Task: estimate the DFT-PBEsol result for SeTi2 (P6_3/mmc) (with the lattice vectors of Hf2Se) (remark: without LO-TO splitting).
Answer: top zone-centre optical mode 230 cm^-1

Task: estimate the DFT-r2SCAN result for CF2Sc2 (P-3m1) (remark: without LO-TO splitting).
Answer: top zone-centre optical mode 666 cm^-1

Q: What does rev-vdW-DF2 give for SeTe2 (R3m) (+2.4% (0001) biaxial strain) (remark: without LO-TO splitting)?
A: The top zone-centre optical mode is 182 cm^-1.

Task: estimate the DFT-r2SCAN result for cassiterite (O2Sn) (biaxially strained by +1.5% in the (100) plane, cell otherwise fixed) (remark: without LO-TO splitting).
Answer: top zone-centre optical mode 728 cm^-1
In experiments on unstrained O2Sn (rutile, P42/mnm), the highest zone-centre phonon is 777 cm⁻¹ (single crystal, B2g mode).

Q: What does DFT (LDA) give for 1T-PtS2 (under +2.25% shear between [1-100] and [0001]) (remark: doubtful: it relaxed to a cell whose proportions differ from the given one's by over 8%; without LO-TO splitting)?
A: The top zone-centre optical mode is 338 cm^-1.
Measurements on PtS2 (P-3m1) find a highest zone-centre phonon of 343 cm⁻¹ (film, Raman).

Q: What does MACE-MPA-0 (machine-learned potential) give for BaO3 (Aea2) (at 5 GPa) (remark: doubtful: it relaxed to a cell whose proportions differ from the given one's by over 8%; without LO-TO splitting)?
A: The top zone-centre optical mode is 872 cm^-1.

Q: What does r2SCAN+D3(BJ) give for BrClHNa (Cm) (biaxially strained by +1.5% in the (100) plane, cell otherwise fixed) (remark: without LO-TO splitting)?
A: The top zone-centre optical mode is 1363 cm^-1.

Task: estimate the DFT-PBEsol result for InAl2As3 (Imm2) (-2.4% biaxial strain in the (001) plane) (remark: without LO-TO splitting).
Answer: top zone-centre optical mode 364 cm^-1

Q: What does MACE-MPA-0 (machine-learned potential) give for Cu2V (Immm) (remark: without LO-TO splitting)?
A: The top zone-centre optical mode is 227 cm^-1.

Task: estimate the DFT-r2SCAN result for Pd3Zn (Pm-3m) (remark: without LO-TO splitting).
Answer: top zone-centre optical mode 221 cm^-1

Q: What does r2SCAN+rVV10 give for Ge2S3Se (Pm) (+1% (100) biaxial strain) (remark: without LO-TO splitting)?
A: The top zone-centre optical mode is 372 cm^-1.

Q: What does PET-OMAD-S (machine-learned potential) give for WMoSiGe3 (Cm) (remark: without LO-TO splitting)?
A: The top zone-centre optical mode is 343 cm^-1.

Task: estimate the DFT-r2SCAN result for MoPtTi2 (Fm-3m) (remark: without LO-TO splitting).
Answer: top zone-centre optical mode 267 cm^-1

Task: estimate the DFT-HSE06 result for Cd4GeO8Sn (C2/m) (+0.5% (010) biaxial strain) (remark: without LO-TO splitting).
Answer: top zone-centre optical mode 644 cm^-1

Q: What does DFT-r2SCAN give for Cd2S3Se2Zn3 (Imm2) (remark: without LO-TO splitting)?
A: The top zone-centre optical mode is 309 cm^-1.

Q: What does DFT-PBEsol give for KO6SrZr2 (P4/mmm) (remark: without LO-TO splitting)?
A: The top zone-centre optical mode is 755 cm^-1.